Crystal; Space group; Case; Theory; Remark; Result; measured
ordered Zr0.5Hf0.5O2; P-4m2, tetragonal; -; DFT-r2SCAN; doubtful: it includes the strain energy of another functional's geometry; E_form -3.8 eV/atom; -
1T-chromium diselenide; -; +1.5% biaxial strain in the (0001) plane; vdW-DF-cx; -; net magnetic moment μ 0.7 μB per atom; -
silicon; -; -; DFT (LDA); -; mean atomic volume 20 Å³ per atom; volume 20.02 Å³/atom (diffraction)
Cd2HfGeO6; R3, rhombohedral; at 4 GPa; DFT-PBEsol; -; "unit-cell parameter a 5.377 Å; c 13.40 Å; theoretical density 8.489 g/cm³; mean NN distance 1.969 Å; ⟨dNN⟩ (Cd site, 6-fold coordination) 2.448 Å"; -